Simulation summary

According to PET-OMat-S (machine-learned potential), Y3TlZnAs2P2 (space group Cmm2) has a volume of 31.6 Å³/atom.

At the DFT-r2SCAN level, the (010) surface of Hf4ZrN5 (space group Immm) (6.8 Å film) shows a work function of 2.11 eV.

According to DFT (LDA), Ga4AlIn3Sb8 (space group R3m) has a density of 5.630 g/cm³, a mean distance to the nearest neighbour of 2.654 Å, a lattice constant a of 8.774 Å, a lattice constant c of 21.56 Å, a mean distance from Al to its 4 nearest neighbours of 2.654 Å and a mean distance from In to its 4 nearest neighbours of 2.753 Å.

According to DFT-PBEsol, the (010) surface of Pt2GeSi (space group P21/m) (7.4 Å film) (remark: doubtful: it includes the strain energy of another functional's geometry) has a surface energy of 1.62 J/m2.

According to DFT-PBE, a (10-10) film of AgTiGe (thickness ≈ 12 Å, indices referred to the ordered cell) has a lattice constant a of 3.902 Å, a lattice constant b of 6.739 Å, a mean distance to the nearest neighbour of 2.609 Å and a height between the outermost atoms of 9.948 Å.

According to GFN1-xTB (tight binding), AlGa3P4 (space group P-43m) has a volume of 22.2 Å³/atom.

At the PET-OMAD-S (machine-learned potential) level, Te_Se^0 in Cd2SeTe (space group P-4m2) (vs. pure elements, 32 atoms/cell) shows a formation energy of 0.35 eV.

According to PBE0@PBE, dibismuth tritelluride (space group R-3m) has a calculated band gap of 0.95 eV. As measured, it has a band gap of 0.15 eV (rhombohedral tetradymite, spectroscopy).